Simulation summary

MgCo$_{2}$ [Fd$\bar{3}$m]
functional: EAM (force field)
bulk modulus B: 130 GPa

SbO$_{2}$IF$_{8}$ [P2$_{1}$/c]
functional: LDA
cell volume per atom: 12 Å³/atom
observed: volume = 14.60 Å³/atom (diffraction)